Computed values

Crystal; Symmetry; System; Method; Remark; Result; experiment
YLaMg; No. 107; -; r2SCAN; -; density of states within about 0.4 eV of the Fermi level 1.151 states/eV per atom; -
Sn3Ag2Ca; No. 191; cell parameters taken from BaAg2Sn3; HSE06; -; density of states within about 0.2 eV of the Fermi level 0.277 states/eV per atom; -
YWB4; P6/mmm; -; r2SCAN; -; "density of states within about 0.2 eV of the Fermi level 0.250 states/eV per atom; Drude plasma energy (mean over directions) 6.070 eV; Drude plasma energy (in the basal plane) 6.513 eV; Drude plasma energy (along c) 5.069 eV; resistivity times mean free path, ρλ (mean over directions) 10.45 10⁻¹⁶ Ω m²; resistivity times mean free path, ρλ (in the basal plane) 9.271 10⁻¹⁶ Ω m²"; -
Mg2AsI; No. 160; -; r2SCAN; -; "density 3.799 g/cm³; mean distance to the nearest neighbour 2.738 Å; lattice constant a 4.107 Å; lattice constant c 22.48 Å; mean distance from the Mg site to its 3 nearest neighbours 2.671 Å"; -
Ta2AlScO8; No. 65; -; r2SCAN; -; computed band gap 2.8 eV; -
AlGaSb2; No. 156; ε_[0001] = -1%, uniaxial; PET-OMAD-S+D3(BJ) (machine-learned potential); -; volume 28 Å³ per atom; -
HfTi2FeOs2Al6; Imm2; -; r2SCAN; doubtful; hole mass (harmonic mean over directions) 0.611 m_e; -
Mn3CrMo2; No. 166; -; MACE-MPA-0 (machine-learned potential); -; lowest optical phonon at the zone centre (negative if imaginary) 56.10 cm⁻¹; -
diarsenic triselenide; No. 166; +2.4% (0001) biaxial strain; optPBE-vdW; -; volume 25 Å³ per atom; unstrained As2Se3 (P21/c): volume = 25.93 Å³/atom (diffraction)
MoNiGe; Pnma; -; MS-B86bl; doubtful: it includes the strain energy of another functional's geometry; energy of formation -0.2 eV per atom; -
CuAu2SrGe; No. 44; -; PBEsol; -; "density of states within about 0.2 eV of the Fermi level 0.439 states/eV per atom; Drude plasma energy (mean over directions) 5.121 eV; resistivity times mean free path, ρλ (mean over directions) 13.71 10⁻¹⁶ Ω m²"; -
SrIrCuZn; R3m; -1.5% uniaxial strain along [1-100], other dimensions held; HSE06; without LO-TO splitting; top optical phonon 243 cm⁻¹; -
BiMgCa; No. 139; -; PET-OMAD-S (machine-learned potential); -; energy of formation -0.6 eV per atom; -
AlCuCOCl4; No. 2; +1% [100] uniaxial strain, lateral dimensions fixed; mBEEF; doubtful: the cell may not be fully relaxed; computed smallest direct gap 4.194 eV; -
OsNb11; No. 71; pressure: 12 GPa; GFN1-xTB (tight binding); -; volume 17 Å³ per atom; -
Ta3Ru2In3; P-62m; -; LDA; -; density of states within about 0.2 eV of the Fermi level 0.440 states/eV per atom; -